Task: estimate the DFT-PBE result for the (100) facet of C54 TiGe2 (6.3-Å-thick slab).
Answer: average DOS within approximately ±0.2 eV of the Fermi level 0.862 states/eV per atom

Task: estimate the PBE+D3(BJ) result for W3MoS2Se6 (space group P3m1).
Answer: unit-cell edge length a 3.247 Å and c-axis length 25.23 Å

Task: estimate the r²SCAN+D3(BJ) result for MoSe2 (space group P21/m).
Answer: unit-cell edge length a 5.926 Å, b 3.293 Å, c-axis length 12.90 Å, D_calc 6.720 g/cm3, mean NN distance 2.534 Å and angle between the a and c axes of the conventional cell 94.37 degrees
Measurements on MoSe2 (2H, P63/mmc) find a density of 6.9 g/cm³.

Task: estimate the DFT (r2SCAN) result for Ni3AuIn2 (space group I4mm).
Answer: average DOS within approximately ±0.2 eV of the Fermi level 0.624 states/eV per atom

Task: estimate the DFT-PBEsol result for a neutral C vacancy in ZrWAlC (space group P-6m2) (32-atom cell).
Answer: average outward movement of the atoms coordinating the defect site 0.018 Å and maximum change in position of a host atom 0.057 Å

Q: What does HSE06@PBE give for a 2D sheet of 2H-MoTe2 (space group P6_3/mmc) (1-layer)?
A: The computed Eg is 1.67 eV.
Experimentally, MoTe2 (P63/mmc) has an optical gap of 1.15 eV (film, 2 layers, 2 K, photoluminescence).

Q: What does revPBE give for the (100) facet of Ga3PAs2 (space group Imm2) (8.0-Å-thick slab) (remark: doubtful: it includes the strain energy of another functional's geometry)?
A: The surface energy is 0.55 J m⁻².

Task: estimate the GFN1-xTB (tight binding) result for WZr3S2Se6 (space group P3m1) (remark: doubtful: it relaxed to a cell whose proportions differ from the given one's by over 8%).
Answer: average DOS within approximately ±0.4 eV of the Fermi level 0.393 states/eV per atom

Q: What does DFT-PBEsol give for GaVC2 (space group P6_3mc) (remark: doubtful)?
A: The average high-frequency dielectric constant is 20.22 and the n_avg (long-wavelength limit, mean over directions) is 4.496.

Task: estimate the DFT (r2SCAN) result for a P(Ge) center (site 1 of 2) in 4H-Ge (sublattice concentration 1/32) (remark: doubtful: it includes the strain energy of another functional's geometry).
Answer: energy of substitution 0.49 eV

Q: What does DFT (LDA) give for the (110) facet of B3 AlSb (19.5-Å-thick slab)?
A: The surface energy is 0.71 J m⁻².

Task: estimate the optB86b-vdW result for the (010) facet of Pd2GeSi (space group Pmc2_1) (18.8-Å-thick slab) (remark: doubtful: it includes the strain energy of another functional's geometry).
Answer: surface energy 1.77 J m⁻²

Task: estimate the DFT-PBEsol result for a neutral Ti(Ba) center in tetragonal BaTiO3 (40-atom supercell).
Answer: average outward movement of the atoms coordinating the defect site -0.050 Å and maximum change in position of a host atom 0.192 Å

Task: estimate the DFT-PBE result for TaNbO5 (space group P21/m) (remark: doubtful: it includes the strain energy of another functional's geometry).
Answer: formation energy from the elements -2.80 eV/atom

Task: estimate the SevenNet-l3i5 (machine-learned potential) result for GaAlN2 (space group P3m1).
Answer: volume per atom 11.2 Å^3/atom

Task: estimate the DFT-PBEsol result for LaYScAlO6 (space group I-4) (remark: doubtful: the cell and its end members may not have kept one structure).
Answer: mixing energy relative to LaYAl2O6 and LaYSc2O6 in the I-42m structure -1.909 meV atom⁻¹